Within PET-MAD-S 1.6 (machine-learned potential), Ga2Sc3N5 [C2/m] (remark: without LO-TO splitting) is found to have a highest optical phonon frequency at Γ of 677 cm⁻¹.

Within BLYP, hcp thallium is found to have an atomic volume of 36.2 Å³/atom. Measurements on it find a volume of 28.04 Å³/atom (5 K, diffraction).

monoclinic MgPb3S4 [#12] was studied in DFT-LDA, where its directional harmonic mean hole mass ⟨1/mh*⟩⁻¹ equals 0.226 m0.

Within GGA-PBEsol, Mo2AlRh [I4/mmm] is found to have a product of resistivity and electron mean free path in the ab plane of 7.423 10⁻¹⁶ Ω m² and a ρ0 × λ (∥ c) of 10.37 10⁻¹⁶ Ω m².

Within DFT-LDA, CoRh2Zn [P4/mmm] is found to have a density of states N(E) averaged over approximately EF ± 0.2 eV of 1.555 states/eV per atom, an avg. Fermi velocity vF of 2.199 10⁵ m/s, a spin polarization around the Fermi energy of -29.19 % and a maximum local spin moment of 1.656 Bohr magnetons.

B2 AuMg [#221] (ε_biax = +2.25% in the (001) plane) was studied in HSE12+SOC (remark: doubtful: the k-mesh, or the interpolation on it, may be too coarse), where its frequency of the lowest Γ-point optical mode (negative values denote imaginary frequencies) equals 188.8 cm⁻¹.

orthorhombic ordered Ba0.5Ca0.5Se3 [#38] was studied in HSE06 hybrid DFT, where its ΔHf equals -1.01 eV atom⁻¹.

trigonal Sn2ZrS4Se2 [#156] was studied in rVV10, where its incompressibility equals 36 GPa.

trigonal TePCl [#156] was studied in HSE06+D3, where its atomic volume equals 24.6 Å³/atom.

hexagonal SnZnSe2 [#186] was studied in r2SCAN+rVV10, where its conduction-band effective mass equals 0.39 m0.

rhombohedral SrPbF6 (strontium hexafluoroplumbate) [#148] was studied in MACE-MPA-0 (machine-learned potential), where its atomic volume equals 15.3 Å³/atom. As measured, SrPbF6 (P42/mmc) has a volume of 15.20 Å³/atom (diffraction).

Ge [P43212] was studied in GFN1-xTB (tight binding), where its total energy with respect to the diamond structure equals 152.0 meV per atom.

Within PBEsol+SOC, tetragonal TiNi3In2 [#123] is found to have a calculated band gap of 0.00 eV.

Within DFT-LDA, I [P2/c] (+2% biaxial strain in the (001) plane) is found to have an atomic volume of 38.7 Å³/atom. As measured, unstrained I (Cmce) has a volume of 41.15 Å³/atom (100 K, diffraction).

Within Hartree-Fock, monoclinic ordered Ba1.5Sr1.5OS2 [#8] is found to have a max. Γ phonon freq. (computed cell) of 347.5 cm⁻¹.

Pb3SnS4 [Amm2] (-0.8% biaxial strain in the (001) plane) was studied in rVV10, where its atomic volume equals 26.2 Å³/atom.